Simulation summary

Within PBE+D3(BJ), an antimony-on-sulfur substitution (site 4 of 5) in triclinic Ba4Se3S5 (#1) (sublattice concentration 1/15) (remark: doubtful: it includes the strain energy of another functional's geometry) is found to have a substitution energy of 2.0 eV. Neutral interstitial titanium in monoclinic HfTiS2Se2 (#10) (24-atom cell, μi = μi(pure element)) was studied in PBE+D3(BJ), where its defect formation energy equals -2.0 eV. Within PBE, the (100) surface of TaNbSe8 (P422) (6.0 Å film) is found to have a density of states within about 0.2 eV of the Fermi level of 0.466 states/eV per atom. A boron-on-silicon substitution in rhombohedral ZnSiN2 (zinc silicon nitride) (#160) (sublattice concentration 1/7) was studied in PBEsol, where its lattice constant a equals 3.012 Å, its lattice constant c equals 15.43 Å, its mean distance from the doped site to its nearest neighbour equals 1.431 Å and its change in volume per atom equals -3.093 %. Within PBE+D3(BJ), a 2D slab of monoclinic Sb4S3Se3 (#10) (layer count 2) is found to have a hole mass (harmonic mean over directions) of 0.325 m_e. A (11-20) slab of hexagonal TiIn (#187) (7.7 Å slab) was studied in PBE, where its mean distance to the nearest neighbour equals 2.822 Å, its distance between the film's outermost nuclei equals 6.292 Å and its shortest distance between two atoms equals 2.711 Å. Within PBE, a thin (100)-oriented layer of WMoSi4 (~8 Å slab cut parallel to {001} of the tetragonal parent structure, with Ge occupying the outermost Si sites) is found to have a work function of 4.4 eV. Within PET-OMat-S (machine-learned potential), a selenium-on-arsenic substitution in tetragonal Sr2AsF (#123) (ε_biaxial = -3%, strain plane (001) in the ordered-cell basis, doping level 1/8) is found to have a substitution energy of -0.8 eV. A (11-20) slab of rhombohedral Na2HCl (#166) (7.4 Å slab) was studied in PBEsol, where its surface energy equals 0.3 J/m2. A (110) slab of cubic boron phosphide (8.0 Å slab) was studied in HSE06, where its ionization energy equals 6.2 eV. Within PBEsol, Si3GeO8 (C2) is found to have an energy of formation of -2.5 eV/atom. Within PBE, a (11-20) slab of rhombohedral PtCoOSe (#160) (9.4 Å slab) is found to have a surface energy of 0.5 J/m2. Within revPBE, trigonal CaAl2PbSi (#156) is found to have a density of states within about 0.2 eV of the Fermi level of 0.251 states/eV per atom. YScTa2O8 (P1) was studied in PBEsol, where its computed band gap equals 3.3 eV. trigonal MoSiC2 (#156) was studied in PBEsol, where its density of states within about 0.4 eV of the Fermi level equals 0.411 states/eV per atom. rhombohedral GeBi2Te4 (#160) was studied in rev-vdW-DF2, where its volume equals 33 Å³/atom. In the lab, GeBi2Te4 (R-3m) shows a volume of 29.61 Å³/atom (diffraction). Within PBEsol, tetragonal SnPbS2 (#123) is found to have an energy of formation of -0.5 eV/atom. C substituting for N in H4NF (P63mc) (1 in 6) was studied in LDA, where its net spin moment of the cell equals 1 μB and its largest spin moment on one atom equals 0.591 μB. Within SevenNet-0 (machine-learned potential), a neutral oxygen vacancy (next to 1 Ti) in orthorhombic perovskite barium titanate (30-atom cell, μi = μi(pure element)) is found to have a defect formation energy of 4.9 eV. FeCo8Se8 (Fm-3m) was studied in PBE, where its volume equals 16 Å³/atom. A tin-on-ruthenium substitution in rutile-type ruthenium dioxide (sublattice concentration 1/8) was studied in PBEsol, where its density of states within about 0.4 eV of the Fermi level equals 0.630 states/eV per atom. hexagonal La2CoNi7Zn2 (#187) was studied in PBEsol, where its net moment equals 0.2 μB/atom. Within PBE, trigonal HfSTe (#156) is found to have a density of states within about 0.2 eV of the Fermi level of 0.212 states/eV per atom and a mean Fermi velocity of 3.816 10⁵ m/s. Within PBEsol, monoclinic Ga2AlIn3P4As2 (#8) is found to have a Vickers hardness (empirical estimate) of 5.588 GPa, a longitudinal speed of sound in a polycrystal of 5.091 km/s, a transverse speed of sound in a polycrystal of 2.831 km/s and an elastic Debye temperature of 327.6 K.